compound; space group; lab value; theory; result
orthorhombic C2H6N2O; P212121, orthorhombic; -; r2SCAN+rVV10; energy spacing of the two uppermost valence bands 0.00 eV
La2PdAu3Ge4; P-4m2; -; DFT (r2SCAN); "5d-projected local density of states at the Fermi level per eV per lanthanum atom 0.61; 4f-projected local density of states at the Fermi level per eV per lanthanum atom 0.11; 4d-projected local density of states at the Fermi level per eV per palladium atom 0.33; 5d-projected local density of states at the Fermi level per eV per gold atom 0.12; 4s-projected local density of states at the Fermi level per eV per germanium atom 0.065; 4p-projected local density of states at the Fermi level per eV per germanium atom 0.41"
monoclinic Ca4CrCo2C5; C2/m, monoclinic; -; DFT (r2SCAN); "ωp 1.75 eV; root-mean-square Fermi velocity 2.37 ×10⁵ m/s; product of resistivity and mean free path 41.5 ×10⁻¹⁶ Ω m²; ħω_p,min 0.70 eV; max. plasma freq. 2.70 eV; ρλ along the most favorable axis 18.0 ×10⁻¹⁶ Ω m²"
monoclinic KCaPu2Br8; P2/m, monoclinic; -; hybrid DFT (HSE06); theoretical electronic band gap 0.13 eV
cubic ScHfNi2; Fm-3m, cubic; -; DFT (r2SCAN); volume 15.7 A^3/atom
monoclinic BaB2S4; P21/c, monoclinic; BaB2S4 (Cc): volume = 20.99 Å³/atom (diffraction); DFT (r2SCAN); volume 20.3 A^3/atom
Ba2SrPbSe4; P2/m; -; r2SCAN+rVV10; formation energy per atom -1.95 eV per atom
tetragonal Pa2MgIr2; P4/mbm, tetragonal; -; DFT (r2SCAN); "perceptual lightness L* 79; CIELAB a* -1; b* coordinate in CIELAB colour space 4; chroma C* 4"